Simulation summary

Q: What does GFN1-xTB (tight binding) give for V3C2N [Immm] (+1% biaxial strain in the (001) plane) (remark: without LO-TO splitting)?
A: The top zone-centre optical mode is 509 cm^-1.

Task: estimate the MACE-MPA-0 (machine-learned potential) result for V2TiSiC4 [P3m1] (+2.25% uniaxial strain along [0001], other dimensions held) (remark: without LO-TO splitting).
Answer: top zone-centre optical mode 575 cm^-1

Q: What does GGA-PBEsol give for NaScO2 [I4_1/amd] (remark: without LO-TO splitting)?
A: The top zone-centre optical mode is 481 cm^-1.

Task: estimate the HSE result for CaLaZnNbO6 [P1] (remark: without LO-TO splitting).
Answer: top zone-centre optical mode 785 cm^-1

Task: estimate the GGA-PBEsol result for monoclinic Cu2SiS3 [Cc] (+3% biaxial strain in the (001) plane, other dimensions held) (remark: without LO-TO splitting).
Answer: top zone-centre optical mode 504 cm^-1

Q: What does GGA-PBEsol give for MgHgSe2 [I-42d] (-1% uniaxial strain along [001]) (remark: without LO-TO splitting)?
A: The top zone-centre optical mode is 283 cm^-1.

Q: What does GGA-PBEsol give for Sr2Pt2Sn [Immm] (remark: without LO-TO splitting)?
A: The top zone-centre optical mode is 174 cm^-1.

Q: What does r²SCAN give for Ti5Sn [Cmmm] (remark: without LO-TO splitting)?
A: The top zone-centre optical mode is 284 cm^-1.

Q: What does LDA give for ScAgGa [P-6m2] (remark: without LO-TO splitting)?
A: The top zone-centre optical mode is 224 cm^-1.

Q: What does BEEF-vdW give for strontium carbonate [R3m] (-1% uniaxial strain along [1-100]) (remark: without LO-TO splitting)?
A: The top zone-centre optical mode is 1398 cm^-1.
Experiment gives unstrained SrCO3 (Pnma) a highest zone-centre phonon of 1546 cm⁻¹ (298 K, Raman spectroscopy).

Task: estimate the r²SCAN result for InAl4AsSb4 [R3m] (+0.75% uniaxial strain along [11-20]) (remark: without LO-TO splitting).
Answer: top zone-centre optical mode 354 cm^-1

Task: estimate the MACE-MPA-0 (machine-learned potential) result for TaTiSi [I4/mmm] (remark: without LO-TO splitting).
Answer: top zone-centre optical mode 388 cm^-1

Q: What does rVV10 give for Mo3S3Se2Te [Cm] (+1.5% biaxial strain in the (001) plane, other dimensions held) (remark: without LO-TO splitting)?
A: The top zone-centre optical mode is 391 cm^-1.

Task: estimate the BEEF-vdW result for SrHgSi [P6_3/mmc] (remark: without LO-TO splitting).
Answer: top zone-centre optical mode 235 cm^-1

Q: What does r²SCAN give for SrCaMgAsSb [Cmc21] (remark: without LO-TO splitting)?
A: The top zone-centre optical mode is 272 cm^-1.

Q: What does GGA-PBEsol give for CaB2C2 [Pnnm] (remark: without LO-TO splitting)?
A: The top zone-centre optical mode is 1100 cm^-1.

Task: estimate the MACE-MPA-0 (machine-learned potential) result for orthorhombic tungsten diphosphide (+1% biaxial strain in the (100) plane) (remark: without LO-TO splitting).
Answer: top zone-centre optical mode 425 cm^-1
Experiment gives unstrained WP2 (Cmc21) a highest zone-centre phonon of 550 cm⁻¹ (single crystal, Raman scattering).

Q: What does rVV10 give for Zr2SSeTe2 [P3m1] (+1.6% uniaxial strain along [11-20]) (remark: without LO-TO splitting)?
A: The top zone-centre optical mode is 290 cm^-1.

Q: What does GGA-PBEsol give for Ni2Al [Cmc2_1] (at 5 GPa) (remark: without LO-TO splitting)?
A: The top zone-centre optical mode is 388 cm^-1.

Q: What does r²SCAN give for CrB-type YGe [Cmcm] (+3.6% shear strain between [010] and [100]) (remark: without LO-TO splitting)?
A: The top zone-centre optical mode is 208 cm^-1.

Q: What does HSE give for MgLa2Y [P4mm] (+1.6% biaxial strain in the (001) plane, other dimensions held) (remark: without LO-TO splitting)?
A: The top zone-centre optical mode is 208 cm^-1.

Task: estimate the PET-MAD-S 1.6 (machine-learned potential) result for ordered Hg0.8Zn0.2S0.4Te0.6 [R3m] (on the lattice of Cd4ZnS2Te3) (remark: without LO-TO splitting).
Answer: top zone-centre optical mode 272 cm^-1

Task: estimate the HSE result for YBiV2O8 [I-4m2] (remark: without LO-TO splitting).
Answer: top zone-centre optical mode 920 cm^-1

Q: What does MACE-MPA-0 (machine-learned potential) give for CaCu2Sn2 [C2/m] (remark: without LO-TO splitting)?
A: The top zone-centre optical mode is 195 cm^-1.

Q: What does GGA-PBEsol give for ordered ZnS0.5Se0.5 [P3m1] (+0.5% biaxial strain in the (0001) plane) (remark: without LO-TO splitting)?
A: The top zone-centre optical mode is 300 cm^-1.

Task: estimate the GGA-PBEsol result for MgLaY [I4mm] (+3.38% shear strain between [110] and [001]) (remark: without LO-TO splitting).
Answer: top zone-centre optical mode 227 cm^-1

Q: What does r²SCAN give for ordered Ga0.25Al0.75P0.5As0.5 [Amm2] (remark: without LO-TO splitting)?
A: The top zone-centre optical mode is 423 cm^-1.

Q: What does PET-OMAD-S (machine-learned potential) give for MgPt5 [Cmmm] (+1.5% uniaxial strain along [100]) (remark: without LO-TO splitting)?
A: The top zone-centre optical mode is 292 cm^-1.

Task: estimate the rVV10 result for InB2N2P [P3m1] (remark: without LO-TO splitting).
Answer: top zone-centre optical mode 921 cm^-1

Q: What does HSE give for Heusler MnFe2Ga (remark: not the ground state; doubtful; without LO-TO splitting)?
A: The top zone-centre optical mode is 184 cm^-1.

Task: estimate the HSE result for NbAuAl2 [P4/mmm] (remark: without LO-TO splitting).
Answer: top zone-centre optical mode 324 cm^-1

Task: estimate the r²SCAN result for Pt2AuZn3 [P4/mmm] (at 3 GPa) (remark: without LO-TO splitting).
Answer: top zone-centre optical mode 215 cm^-1